{"formula": "Dion–Jacobson layered perovskite CsBa₂Ta₃O₁₀", "xc": "r2SCANh", "remark": "without LO-TO splitting", "maximum zone-center phonon frequency (no LO-TO splitting) [cm⁻¹]": 965}
{"formula": "Ba₂TiOF₆", "sg": "Cc", "xc": "DFT-HSE06", "remark": "without LO-TO splitting", "maximum zone-center phonon frequency (no LO-TO splitting) [cm⁻¹]": 944}
{"formula": "GaCl₂", "sg": "Pnna", "xc": "r2SCANh", "remark": "without LO-TO splitting", "maximum zone-center phonon frequency (no LO-TO splitting) [cm⁻¹]": 383}
{"formula": "Gd2Mo4O15", "sg": "P-1", "xc": "r2SCAN+U", "remark": "without LO-TO splitting", "maximum zone-center phonon frequency (no LO-TO splitting) [cm⁻¹]": 1024}
{"formula": "CaGeTe2", "sg": "Pm", "xc": "DFT-HSE06", "remark": "without LO-TO splitting", "maximum zone-center phonon frequency (no LO-TO splitting) [cm⁻¹]": 184}
{"formula": "Ba₃Hf₂O₇", "sg": "I4/mmm", "xc": "B3LYP", "remark": "without LO-TO splitting", "maximum zone-center phonon frequency (no LO-TO splitting) [cm⁻¹]": 657}
{"formula": "CaAl₂O₄", "sg": "P2₁/m", "xc": "DFT-r2SCAN", "remark": "without LO-TO splitting", "maximum zone-center phonon frequency (no LO-TO splitting) [cm⁻¹]": 756}
{"formula": "scheelite-type BaWO4", "sg": "I41/a", "xc": "DFT-r2SCAN", "remark": "without LO-TO splitting", "maximum zone-center phonon frequency (no LO-TO splitting) [cm⁻¹]": 938, "experiment": "highest zone-centre phonon 926 cm⁻¹ (scheelite, single crystal, 300 K, Raman scattering)"}
{"formula": "Bi₂FeS₄", "sg": "Pnma", "xc": "DFT-r2SCAN", "remark": "without LO-TO splitting", "maximum zone-center phonon frequency (no LO-TO splitting) [cm⁻¹]": 335}
{"formula": "ZnAl10O16", "sg": "R3m", "xc": "DFT-r2SCAN", "remark": "without LO-TO splitting", "maximum zone-center phonon frequency (no LO-TO splitting) [cm⁻¹]": 891}
{"formula": "Bi₂Ga₄O₉", "sg": "Pbam", "xc": "r2SCANh", "remark": "without LO-TO splitting", "maximum zone-center phonon frequency (no LO-TO splitting) [cm⁻¹]": 879, "experiment": "highest zone-centre phonon 851 cm⁻¹ (powder, FTIR absorption peak)"}
{"formula": "Gd3AlO6", "sg": "Cmc21", "xc": "DFT-r2SCAN", "remark": "without LO-TO splitting", "maximum zone-center phonon frequency (no LO-TO splitting) [cm⁻¹]": 744}